First-principles data

Br<sub>2</sub>S<sub>2</sub>TcTi (P-1, triclinic) | HSE | computed band gap 0.91 eV
BiCaIO<sub>2</sub> (Cmcm, orthorhombic) | r²SCAN+rVV10 | computed band gap 3.26 eV
KS<sub>2</sub>Y (R3m, rhombohedral) | HSE | computed band gap 3.44 eV [lab value: KS2Y (R-3m): band gap = 4.01 eV (doped, band edge in photoluminescence excitation)]
B<sub>2</sub>F<sub>2</sub>FeO<sub>3</sub> (Cm, monoclinic) | r²SCAN+U | computed band gap 3.51 eV
Hf<sub>3</sub>Lu<sub>4</sub>N<sub>4</sub>S<sub>6</sub> (Pm, monoclinic) | HSE | computed band gap 1.71 eV
Ga<sub>2</sub>LiPd (Fm-3m, cubic) | r²SCAN | computed band gap 0.00 eV
CdCs<sub>3</sub>KSe<sub>3</sub> (P31c, trigonal) | HSE | computed band gap 2.70 eV
BiLi (P4/mmm, tetragonal) | r²SCAN | computed band gap 0.00 eV [lab value: band gap = 0 eV (a metal, no gap)]